According to r²SCAN, tetragonal YAgIn2 (#139) has a smallest unscreened plasma frequency for any polarisation direction of 3.56 eV, a plasma frequency maximized over polarization directions of 5.20 eV, a ħω_p,a of 5.20 eV, a plasma frequency along the b axis of 5.20 eV, a plasma energy along the c direction of 3.56 eV and an rms Fermi velocity of 8.21 10⁵ m/s. In the lab, V2O5 (Pmmn) shows an electronic permittivity of 4. According to r²SCAN+U, shcherbinaite (V2O5) has an ε∞ of 4.93, a frequency of the lowest-lying optical mode of 66 1/cm, a highest zone-centre phonon wavenumber with the longitudinal-optical (LO) correction of 1110 1/cm and a Pekar factor 1/ε∞ − 1/ε_0 of 0.140. At the HSE level, tetragonal SrAcCrO4 (#107) shows a calculated minimum direct band gap of 4.02 eV. As measured, BaO (Fm-3m) has a formation enthalpy of -554 kJ/mol (298 K). According to HSE, NaCl-type BaO has a heat of formation of -2.56 eV atom⁻¹. According to r²SCAN, harmonic, AgZn2F5 (C2/m) (element: F) has a lowest Γ-point optical phonon frequency (r2SCAN, negative if imaginary) of -17 1/cm, a largest vibrational wavenumber at the Brillouin-zone centre (r2SCAN, LO shift omitted) of 534 1/cm, a lowest cell-doubling phonon frequency (r2SCAN, negative if imaginary) of -37 1/cm, a wavenumber of the largest imaginary mode at the r²SCAN level (written as negative, 0 if absent) of -37 1/cm and a maximum phonon wavenumber at the r2SCAN level of 548 1/cm. According to HSE, monoclinic In3SbS6 (#11) has a HSE06 Fermi surface complexity factor for electrons of 1.6, an effective mass m* of electrons along the axis of smallest mass from the HSE06 hybrid functional of 0.20 m₀, a HSE06 electron effective mass along the heaviest direction of 1.87 m₀, a minimum same-k energy spacing from the lowest conduction band to the next near the conduction band minimum in HSE06 of 0.27 eV, an assured electron Fermi-surface complexity factor Nv*K* at the HSE06 level of 1.6 and an assured conduction-band density of states effective mass at the HSE06 level of 0.51 m₀. According to r²SCAN, rhombohedral Pb2SeS (#166) has an average volume per atom of 28.1 Å³/atom. According to r²SCAN, rhombohedral Ca3Tl4 (#148) has a magnetic moment per atom of 0.00 μB per atom. According to r²SCAN+rVV10, rhombohedral GeSb3S6 (#146) has an average volume per atom of 26.9 Å³/atom. At the r²SCAN level, orthorhombic Gd2Co2Al (#71) shows a modulus of rigidity of 30 GPa and a Young's modulus of 81 GPa. According to DD-r²SCANH with spin-orbit coupling, tetragonal LaBiO2I2 (#99) has a difference between the lowest direct and fundamental band gaps (E_dir − Eg) in DD-r2SCANH of 0.22 eV. According to r²SCAN, a (01-12) slab of rhombohedral Sr3Sc4O9 (#146) has a γ_surf of 1.09 J m⁻². In the lab, LiGaO2 (Pna21) shows a thermal conductivity of 17 W/(m K) (single crystal, 295 K, 3-omega). According to r²SCAN, β-LiGaO2 has a phononic thermal conductivity κph parallel to the crystallographic a axis at room temperature from the BTE at the r2SCAN level of 21.91 W/mK, a lattice thermal conductivity along the b axis at room temperature (BTE, r2SCAN) of 20.14 W/mK, a c-axis κ_lat at room temperature from first-principles Boltzmann transport (r²SCAN) of 23.31 W/mK, a Λ at κ_cum/κL = 0.5 (r2SCAN phonon BTE, 300 K) of 125.1 nm, an average LTC at room temperature excluding isotope scattering, from r2SCAN Boltzmann transport calculations of 22.23 W/mK and a four-phonon scattering fraction for heat-carrying modes at room temperature from the Boltzmann transport equation with r2SCAN of 4.0 %. At the r²SCAN+U level, monoclinic Mg3FeO4 (#12) shows a largest local moment of 3.42 Bohr magnetons, a magnetic polarization J of 0.00 T and an energy of the lowest non-ferromagnetic order relative to the ferromagnetic state of -12 meV per magnetic atom. At the Boltzmann equation in r²SCAN level, monoclinic RbCd(SCN)3 (#14) shows a mean relative spectral width of the phonon modes at room temperature from Boltzmann transport theory at the r²SCAN level of 24.09 %. At the phonons alone in r²SCAN, at 300 K level, orthorhombic Hf3C2N (#71) shows an electronic mean free path ℓ at room temperature calculated with r²SCAN of 12.7 nm.